Simulation summary

- AlB2-type ZrB2, pressurized to 10 GPa: PBEsol average DOS within approximately ±0.2 eV of the Fermi level 0.099 states/eV per atom, polycrystalline shear modulus in the Voigt-Reuss-Hill approximation 265.8 GPa, Young's modulus (Voigt–Reuss–Hill average) 610.3 GPa, elastic stiffness constant C11 650.0 GPa, elastic stiffness constant C12 75.76 GPa, elastic stiffness constant C13 160.7 GPa [lab value: ZrB2 (P6/mmm) at ambient pressure: shear modulus 221.2 GPa, Young's modulus 450 GPa (ceramic), C12 56.9 GPa (single crystal, 300 K); ZrB2 (hexagonal, P6/mmm) at ambient pressure: C11 568 GPa, C13 121 GPa]
- LaB6 (Pm-3m), at 5 GPa: r2SCAN average DOS within approximately ±0.2 eV of the Fermi level 0.120 states/eV per atom
- NiAl (R-3m), on the lattice of AgAl: LDA average DOS within approximately ±0.2 eV of the Fermi level 0.848 states/eV per atom
- α′-Ag3In (Pm-3m), at 5 GPa: r2SCAN+D3(BJ) (remark: doubtful) average DOS within approximately ±0.2 eV of the Fermi level 0.270 states/eV per atom